DFT results

Compound & Space group & System & Functional & Remark & Result & experiment \\
\hline
IrPtGe2 & P21/m & neutral Pt vacancy, 32-atom cell, from the pure elements & GAM & doubtful: it includes the strain energy of another functional's geometry & ΔE$_f$ 1.72 eV & - \\
Ti$_2$NbSiC$_4$ & P3m1, no. 156 & (11$\bar{2}$0)-oriented surface, 6.5 Å film & rMS-RPBEl & - & WF 3.23 eV & - \\
AlAg$_7$ & P$\bar{1}$, no. 2 & neutral V$_{\mathrm{Ag}}$ defect (site 4 of 4), 24-atom cell, Ag-rich & PET-OMAD-S (machine-learned potential) & - & ΔE$_f$ 0.89 eV & - \\
PtVS$_4$ & C2/m, no. 12 & freestanding sheet, 2 layers & HSE06+D3(BJ) & - & magnetic moment per atom 0.17 μB per atom & - \\
Sn$_3$Pt$_2$ & P6$_3$/mmc, no. 194 & Sc$_{\mathrm{Sn}}$ defect (10-fold site), 16.7% Sc & optB86b-vdW & - & DOS within ~0.4 eV of E$_F$ 0.313 states/eV per atom & - \\
InHBr & C2/m, no. 12 & (0 0 1)-oriented surface, 4.5 Å film & rev-vdW-DF2 & - & electron affinity 2.66 eV & - \\
ZnCa$_4$Sr$_3$ & P4/mmm, no. 123 & neutral Ca$_{\mathrm{Sr}}$ defect (site 1 of 2), 32-atom cell & DFT (LDA) & - & DOS within ~0.4 eV of E$_F$ 1.136 states/eV per atom & - \\
GdCo2B2 & - & (101) film, about 10 Å thick & BEEF-vdW & - & magnetic moment per atom 1.42 μB per atom & - \\
Fe2PtB2 & P4/mbm & - & WC & - & DOS within ~0.4 eV of E$_F$ 0.775 states/eV per atom; spin polarization ratio near the Fermi energy -30.96 %; highest spin moment of any atom 2.049 μ_B & - \\
anti-NiAs-type NbN & - & F$_{\mathrm{N}}$ defect, 1 in 18 & r²SCAN+D3(BJ)+SOC & - & ΔE$_{sub}$ 1.82 eV & - \\
AlAu & P4/nmm, no. 129 & (1 0 1)-oriented surface, 8.8 Å film & DFT-PBEsol & - & specific surface energy 1.26 J/m² & - \\
Ni$_3$Se$_4$O$_{10}$Cl$_2$ & C2/m, no. 12 & - & r²SCANh & not the ground state & calculated widest band gap in the vicinity of the Fermi level 4.055 eV; calculated HOMO-LUMO gap 4.055 eV; highest spin moment of any atom 1.726 μ_B & - \\
Cd$_4$Mg$_4$S$_2$AsTe$_5$ & P1, no. 1 & close pair & DFT-HSE06 & - & calculated widest band gap in the vicinity of the Fermi level 1.730 eV; calculated HOMO-LUMO gap 1.730 eV & - \\
Cs$_2$PSe$_5$ & P$\bar{1}$, no. 2 & Te$_{\mathrm{P}}$ defect, 1 in 4 & DFT-PBEsol & - & cell spin magnetic moment 0.999 μ_B; highest spin moment of any atom 0.192 μ_B & - \\
W$_2$MoBaSe$_3$ & P2$_1$/m, no. 11 & - & TPSS & doubtful: it includes the strain energy of another functional's geometry & heat of formation -0.72 eV atom⁻¹ & - \\
Zn$_9$Pt$_2$Y$_3$ & C2/m, no. 12 & neutral V$_{\mathrm{Y}}$ defect (next to 2 Pt and 14 Zn), 28-atom cell & DFT-r2SCAN & - & average nearest-neighbor outward relaxation at the defect site -0.034 Å; maximum host-atom displacement Δr$_{max}$ 0.203 Å & - \\
Rh3Pt12Cu & P4/mmm & - & DFT-r2SCAN & - & single-crystal elastic constant C33 350.7 GPa; single-crystal elastic constant C44 97.22 GPa; ν$_{VRH}$ 0.362 & - \\
thortveitite (Sc$_2$Si$_2$O$_7$) & C2/m, no. 12 & Y$_{\mathrm{Sc}}$ defect, 1 in 6 & DFT-HSE06 & - & calculated widest band gap in the vicinity of the Fermi level 6.472 eV; calculated HOMO-LUMO gap 6.472 eV & - \\
In3AlSb4 & P3m1 & neutral In-on-Al antisite, 32-atom cell & RS-DDH & - & calculated widest band gap in the vicinity of the Fermi level 0.438 eV; calculated HOMO-LUMO gap 0.438 eV & - \\
Mo$_2$V & Cmcm, no. 63 & (0 0 1)-oriented surface, 13.0 Å film & DFT-PBEsol & - & DOS within ~0.2 eV of E$_F$ 0.787 states/eV per atom & - \\
HfMgSb & P4/nmm, no. 129 & - & DFT-PBEsol & without LO-TO splitting & top zone-centre optical mode 252 1/cm & - \\
perite BiPbO$_2$Cl & - & (1 1 0)-oriented surface, 20.4 Å film & DFT-PBEsol & - & electron affinity 3.31 eV & - \\
NaH$_2$I & P2$_1$/m, no. 11 & - & r²SCAN+D3(BJ) & - & lattice parameter a 4.424 Å; length of lattice vector b 4.451 Å; c-axis length 9.370 Å; cell angle beta (conventional cell) 91.54 ° & - \\
Ga$_5$InSe$_5$S & Cm, no. 8 & freestanding sheet, 1 layer & DFT (LDA) & doubtful & harmonic average of the effective mass of holes over crystal directions 2.975 m₀ & - \\
CoLiCs$_2$C$_6$N$_6$ & Fm$\bar{3}$m, no. 225 & neutral C$_{\mathrm{i}}$ defect, 32-atom cell, from the pure elements & DFT-PBEsol & - & ΔE$_f$ 7.63 eV & - \\
CdCl2-type CoCl$_2$ & R$\bar{3}$m, no. 166 & freestanding sheet, 3 layers & DFT-HSE06 & - & electron affinity 4.03 eV & - \\
double perovskite OsFeCa$_2$O$_6$ & - & - & DFT-PBEsol & doubtful & calculated bandgap energy 0.22 eV & band gap 1.2 eV \\
La$_2$C$_2$O & - & (010)-oriented film, about 9 Å thick (on the ordered crystal's own axes), with B for the outermost C & BLYP & - & DOS within ~0.2 eV of E$_F$ 0.330 states/eV per atom & - \\
Ni$_6$TaHf & P$\bar{6}$m2, no. 187 & Pd$_{\mathrm{Ni}}$ defect (site 1 of 2), 1 in 18 & DFT-r2SCAN & - & lattice parameter a 5.177 Å; c-axis length 4.287 Å; avg. dopant–NN distance (12 neighbors) 2.637 Å; ΔV/V (per-atom volumes) 1.619 % & - \\
SrMgAgZn & R3m & neutral Mg-on-Ag antisite, 32-atom cell, from the pure elements & DFT-PBEsol & - & ΔE$_f$ 0.68 eV & - \\
Co$_2$Zr$_3$Mg & P4/mmm, no. 123 & (1 1 0)-oriented surface, 8.6 Å film & DFT (LDA) & - & DOS within ~0.2 eV of E$_F$ 1.060 states/eV per atom; highest spin moment of any atom 0.001 μ_B & - \\
Pt2Cu4Al9 & R3 & Pb substituting for Pt (site 2 of 2), 1 in 4 & DFT-r2SCAN & - & ΔE$_{sub}$ 5.88 eV & - \\